DFT results

* ordered Sb2S1.5Te1.5 [#12]: PBE+D3(BJ) cell volume per atom 28.3 Å³/atom
* KNaSbNbO6 [#216]: DFT-PBEsol average electron effective mass 0.35 m_e
* ordered Si0.5Ge0.5 [#166], (0001) plane strained biaxially by +1%: Tersoff (force field) E(ε) − E(0) 2.618 meV/atom, average in-plane stress (tensile positive) 1.943 GPa
* copper aluminum diselenide [#38], (001) plane strained biaxially by +2%: rev-vdW-DF2 lattice parameter along the a axis 3.626 Å, unit-cell edge length b 3.601 Å, unit-cell edge length c 12.84 Å, calculated density 4.923 g/cm3, average nearest-neighbor distance 2.514 Å, d_min(Al–first shell) 2.414 Å [experiment: unstrained CuAlSe2 (chalcopyrite, I-42d): density 4.7 g/cm³]
* ordered Ge0.125Si0.875 [#6], +2.4% uniaxial deformation along [001]: PET-MAD-S 1.6 (machine-learned potential) E(ε) − E(0) 5.205 meV/atom, uniaxial stress σ (positive in tension) 3.372 GPa
* InAu2Sb3 [P3m1]: DFT-PBE electronic DOS in a window of about ±0.2 eV centered on the Fermi energy 0.554 states/eV per atom
* ordered RuGe0.5Si0.5 [#4]: mBJ calculated minimum vertical band gap 0.338 eV [experiment: RuGe0.5Si0.5 (alloy, P213): band gap 0.2 eV (electrical transport)]
* VNb2N3 [#164], same cell size and shape as TiNb2N3: DFT-PBE average nearest-neighbor distance 2.166 Å, average nearest-neighbor distance at the 6-coordinate V site 2.120 Å